Simulation summary

Compound	Symmetry	Method	Result	lab value
triclinic C14H18Br2I2N2	P-1	r2SCAN+rVV10	V/N 11.8 Å³/atom	volume = 12.17 Å³/atom (120 K, diffraction)
Al2CO	R-3m	DFT (r2SCAN)	band gap pressure coefficient 19.3 meV/GPa; calculated band gap volume deformation potential -3.93 eV; calculated hydrostatic deformation potential of the lowest direct gap (dE/d ln V) -3.93 eV; bulk modulus 204 GPa	-
NaYCo2F8	Cmmm	r2SCAN+U	NN Co–F separation 2.02 Å; NN Y–F separation 2.16 Å; NN Na–F separation 2.23 Å	-
NaLi2Sb	Fm-3m	r2SCAN shifted to the HSE06 gap	coefficient of direct absorption for 589 nm light 0.00 per μm; limiting efficiency of a 0.5-micrometre-thick solar cell based on the direct absorption spectrum 5.5 %	-